Simulation summary

| compound | symmetry | case | method | remark | result | experimental value |
|---|---|---|---|---|---|---|
| rhombohedral NbVC₂ | R-3m | (10-14) surface plane | r2SCAN | on (10−14), with the saddle 0.06 eV below the gas | dissociative adsorption barrier of gas-phase H₂O (r2SCAN) 0.00 eV | - |
| orthorhombic AgMgSeI | Pca2₁ | - | r2SCAN+rVV10 | - | density 4.69 g/cm3; formation energy with respect to competing phases 44 meV atom⁻¹; cohesive energy Ec 3.10 eV atom⁻¹ | - |
| Ti2Nb4N3Cl5F | Cm | - | r2SCAN+D4 | the magnetic order is undecided | net spin moment 0.04 μB per atom | - |
| Mg3Pt | Pm-3m | - | r2SCAN | - | volume 17.6 Å³/atom | Mg3Pt (P63/mmc): volume = 18.87 Å³/atom (diffraction) |
| spinel Lu₂CdSe₄ | - | (1 1 1) surface plane | r2SCAN+rVV10 | - | surface energy σ 0.81 J m⁻² | - |
| orthorhombic Cu₈SiS₆ | Pmn2₁ | - | a search for surface states (r2SCAN) | - | calculated in-gap extent of unoccupied surface states below the bulk CBM 0.00 eV; calculated band gap narrowing due to occupied surface states 0.07 eV; calculated energy range of the band gap covered by surface states 0.07 eV | - |
| trigonal CaMg₂Be₂Mo₂N₆ | P-3m1 | - | the study of doping limits (r2SCAN, against HSE06's band edges) | - | p-type Fermi level limit above Ev -1.60 eV; n-type doping limit below the conduction band minimum 0.46 eV | - |
| KCu2SiS4 | Pbcm | - | r2SCAN | - | density 2.84 g/cm3; formation energy with respect to competing phases 63 meV atom⁻¹; cohesive energy Ec 3.87 eV atom⁻¹ | - |
| monoclinic CsRbCa₂HfNb₂O₁₀ | P2₁/c | - | r2SCAN | - | formation energy from the elements -3.07 eV atom⁻¹ | - |
| hexagonal Nb₂NSe₂ | P6₃mc | - | r2SCAN+rVV10 | - | interlayer sliding barrier 1.37 meV/Å^2; interlayer sliding barrier (at the harder gap if there are two) 1.37 meV/Å^2 | - |
| cubic Mg₇VO₈ | Fm-3m | - | HSE06 | - | calculated bandgap 3.08 eV | - |
| CsSbF6 | R-3 | - | r2SCAN | - | calculated minimum direct band gap 6.52 eV | - |